Within HSE, ordered VSi$_{0.75}$Ge$_{0.25}$ (R3) is found to have a bulk modulus of 195 GPa.
Sc$_{2}$HfCdC (P4/mmm) was studied in GGA-PBEsol (remark: without LO-TO splitting), where its highest zone-center phonon frequency equals 485 cm⁻¹.
HfRuNiAl (F$\bar{4}$3m) was studied in HSE (remark: without LO-TO splitting), where its highest zone-center phonon frequency equals 280 cm⁻¹.
Y$_{2}$TeH$_{4}$ (R$\bar{3}$m) was studied in GGA-PBEsol, where its hole mass (harmonic mean over directions) equals 0.105 m_e, its shear modulus (Hill average) equals 58.54 GPa, its Young's modulus (Hill average) equals 141.5 GPa, its elastic constant C11 equals 174.6 GPa and its elastic constant C12 equals 41.61 GPa.
BiO$_{2}$ (bismuth dioxide) (C2/c) (-1.6% [100] uniaxial strain) was studied in r²SCAN, where its lattice constant a equals 12.22 Å, its lattice constant b equals 5.189 Å, its lattice constant c equals 5.622 Å, its density equals 9.412 g/cm³, its mean distance to the nearest neighbour equals 2.103 Å and its shortest distance from Bi to its first shell of neighbours equals 2.070 Å. When BiO2 (C2/c) is measured, a = 12.367, b = 5.118, c = 5.567 Å (powder diffraction, on the paper's own axes).
Within GGA-PBEsol, ordered Cs$_{0.2}$K$_{0.8}$H (C2/m) (biaxial ε$_{∥}$ = -1.5%, (001) plane) is found to have a lowest optical phonon at the zone centre (negative if imaginary) of 47.04 cm⁻¹, a mean electronic relative permittivity of 2.998 and a long-wavelength refractive index (mean over directions) of 1.731.
Within GAM, Cd2HgZn2Te5 (R3m) (remark: doubtful: the gap is so narrow that the bands may be crossed or inverted) is found to have a calculated smallest direct gap of 0.107 eV.
YLuNb2O8 (C2) was studied in r²SCAN (remark: doubtful), where its mean electron effective mass equals 1.71 electron masses.
Within r²SCAN, Pb2Si (I-4m2) is found to have a density of states within about 0.2 eV of the Fermi level of 0.220 states/eV per atom.
Within LAK, SnGe (Pmma) (at 2 GPa) is found to have a density of states within about 0.2 eV of the Fermi level of 0.035 states/eV per atom.
Within GGA-PBEsol, LaTeF (P-6m2) (remark: without LO-TO splitting) is found to have a highest zone-center phonon frequency of 260 cm⁻¹.
Within EAM (force field), TaCu (P4/nmm) (remark: doubtful: it relaxed to a cell whose proportions differ from the given one's by over 8%; without LO-TO splitting) is found to have a highest zone-center phonon frequency of 203 cm⁻¹.
BeMgCd$_{2}$Te$_{4}$ (P$\bar{4}$2m) (biaxial ε$_{∥}$ = -1.6%, (001) plane) was studied in r²SCAN, where its static dielectric constant equals 9.4.
CaSb$_{2}$O$_{6}$ (calcium metaantimonate) (C2/m) was studied in r²SCAN, where its volume equals 14.0 Å³ per atom. Experimentally, CaSb2O6 (P-31m) has a volume of 13.27 Å³/atom (294 K, diffraction).
Within GGA-PBEsol, KBi$_{2}$NbO$_{6}$ (C2/m) is found to have a lowest optical phonon at the zone centre (negative if imaginary) of 28.66 cm⁻¹, a mean electronic relative permittivity of 5.327 and a long-wavelength refractive index (mean over directions) of 2.308.
Within r²SCAN, Ti$_{2}$Nb$_{2}$Ru (R$\bar{3}$m) is found to have a volume of 16.4 Å³ per atom.